DFT results

When pyrite-type lead dioxide (space group Pa3̄) is calculated with SevenNet-0 (machine-learned potential), the energy of formation is -0.81 eV/atom. In the lab, PbO2 (rutile, P42/mnm) shows a formation enthalpy of -0.957 eV/atom (298 K).
We ran HISS on nitrogen replacing oxygen (N(O)) (next to 2 Cu and 2 Mg) in MgCu₂O₄ (space group Imma) (6.25% N substitution) and found that its largest spin moment on one atom is 1.159 μB.
We ran DFT (PBEsol) on molybdenum replacing titanium (Mo(Ti)) (next to 8 Al and 4 Ti) in Ti₃InAl₂ (space group P4/mmm) (1 in every 12 substituted) and found that its density of states within about 0.4 eV of the Fermi level is 0.804 states/eV per atom.
When a neutral Ta-on-Mo antisite (site 5 of 5) in TaWMo14 (space group P4/mmm) (32-atom cell) is calculated with r2SCAN-L, the density of states within about 0.4 eV of the Fermi level is 0.557 states/eV per atom.
When La2MnPt3As4 (space group P-4m2) is calculated with OFR2 (remark: not the ground state), the density of states within about 0.4 eV of the Fermi level is 0.443 states/eV per atom, the spin polarisation near the Fermi level is -27.26 % and the largest spin moment on one atom is 3.605 μB.
We ran HISS on a sheet of Hf2SnSSe5 (space group Cm) (1 layer) and found that its electron affinity is 5.51 eV.
We ran DFT (PBEsol) on the Sc₆As₂S(010) surface (space group C2/m) (5.6 Å thick) and found that its work function is 3.41 eV.
When the (11-20) surface of Cd2ZnSe3 (space group P3m1) (8.4 Å film) is calculated with r2SCAN+rVV10, the electron affinity is 4.09 eV.
When the CaSb(112̄0) surface (space group R3m) (7.2 Å thick) is calculated with HSE06 hybrid DFT, the ionization energy is 4.03 eV.
When cadmium replacing tin (Cd(Sn)) in ilmenite-type calcium stannate (1 in every 6 substituted) is calculated with DFT (PBEsol), the theoretical widest gap near the Fermi level is 2.368 eV and the theoretical gap between filled and empty levels is 0.423 eV. In the lab, undoped CaSnO3 (R-3) shows a band gap of 4.4 eV (powder, optical absorption).
When the (311) surface of Ni3In (space group Pm-3m) (5.6 Å film) is calculated with r2SCAN meta-GGA, the theoretical band gap is 0.00 eV. Measurements on bulk Ni3In (P63/mmc) find a band gap of 0 eV (a metal, no gap).
When TaCu₂Al (space group P4/mmm) is calculated with r2SCAN+SOC, the energy of formation is -0.12 eV/atom.
We ran HSE12s on Mg2CdZn4O7 (space group Cm) and found that its theoretical widest gap near the Fermi level is 3.045 eV and its theoretical gap between filled and empty levels is 3.045 eV.
When neutral copper on the arsenic site (Cu(As)) (next to 3 Ca and 6 Cu) in CaCuAs (space group P31m) (27 atoms per supercell) is calculated with r2SCAN+D4, the theoretical gap between filled and empty levels is 0.000 eV.
We ran DFT (PBEsol) on La₂NiAl₄Ge₂ (space group I4/mmm) and found that its density of states within about 0.2 eV of the Fermi level is 0.514 states/eV per atom.
When NbZn₁₅Se₁₆ (space group I4̄3m) is calculated with vdW-DF-C09 (remark: doubtful), the largest spin moment on one atom is 0.881 μB.
When Ba2IrRhSb2F2 (space group P-4m2) is calculated with r2SCAN meta-GGA, the density is 7.748 g/cm³, the mean distance to the nearest neighbour is 2.631 Å, the mean distance from Rh to its 4 nearest neighbours is 2.609 Å and the mean distance from Ir to its 4 nearest neighbours is 2.609 Å.
When the (010) facet of tellurium dioxide (TeO₂) (space group Ima2) (13.1 Å thick) is calculated with DFT-LDA, the ionization energy is 7.16 eV.
We ran r2SCAN+rVV10 on Ca₃Ag₂Al₇ (space group R3̄m) and found that its density of states within about 0.4 eV of the Fermi level is 0.358 states/eV per atom.
We ran vdW-DF3-opt2 on the Mg₂La₂Sb₂N(100) surface (space group I4/mmm) (9.1 Å thick) (remark: doubtful: it includes the strain energy of another functional's geometry) and found that its surface energy is 1.07 J/m2.
When Sr₃Mg₃In₈ (space group Immm) is calculated with mBEEF, the density of states within about 0.4 eV of the Fermi level is 0.343 states/eV per atom.
When a sheet of SnAt2 (space group P63mc) (3 layers) is calculated with DFT-LDA, the mean electron mass is 0.16 m_e.
We ran HSE06 hybrid DFT on the SrMg₂Ag₄(100) surface (space group I4/mmm) (14.3 Å thick) and found that its density of states within about 0.2 eV of the Fermi level is 0.381 states/eV per atom.
When P substituting for S in LiAgAl2S4 (space group I-4) (1 in 16) is calculated with PET-OMat-S (machine-learned potential), the substitution energy is 2.29 eV.